Computed values

DFT-r2SCAN gives AgMo2Pt in Pmm2 a unit-cell edge length a of 2.726 angstrom, a b-axis length of 4.530 angstrom, a lattice parameter c of 5.037 angstrom, a ρ_calc of 13.21 g/cm3 and an average nearest-neighbor distance ⟨dNN⟩ of 2.722 angstrom. PBEsol+D3(BJ) gives Bi4KRb3Sr4 in I4mm an electron band mass of 0.14 m_0. WC gives Ag4Br2ClI in I-4 an electron band mass of 0.18 m_0. optPBE-vdW predicts that GaInSe2Te in Cm has a shear modulus (VRH average) of 10.58 GPa, a polycrystalline Young's modulus (Hill) of 27.95 GPa and a Poisson's ratio (Hill) of 0.321. HSE12s gives In2Ni in I4/mcm a volume per atom of 19 Å^3/atom. DFT-r2SCAN predicts that BaPt2In2 in I4/mmm has a volume per atom of 24 Å^3/atom. MS2 gives CuGeHgNaSSe3 in P1 (remark: doubtful: it includes the strain energy of another functional's geometry) a heat of formation of -0.4 eV/atom. r²SCAN+rVV10 predicts that ThCr2Si2-type Co2Si2Sr (biaxial ε∥ = +0.5%, (001) plane) has a volume per atom of 16 Å^3/atom. DFT (LDA) predicts that Cd2Hg2Se5Zn in R3m has a heat of formation of -0.4 eV/atom. GFN1-xTB (tight binding) predicts that Pb4SSe2Te in P2/m has a shear modulus (VRH average) of 48.67 GPa, a polycrystalline Young's modulus (Hill) of 125.7 GPa, a Poisson's ratio (Hill) of 0.291, a polycrystalline P-wave velocity of 4.274 km s⁻¹, a transverse sound velocity vt of the polycrystalline aggregate of 2.321 km s⁻¹ and a Debye temperature from elastic constants of 259.1 K. DFT-PBEsol predicts that LuO4V in P2/c (remark: without LO-TO splitting) has a highest optical phonon frequency at Γ of 835 cm^-1. In experiments on LuO4V (I41/amd), the highest zone-centre phonon is 900 cm⁻¹ (single crystal, polarized micro-Raman spectroscopy). TM predicts that Co3Fe2Sn in P-3m1 has a magnetic moment of 1.8 μ_B/atom.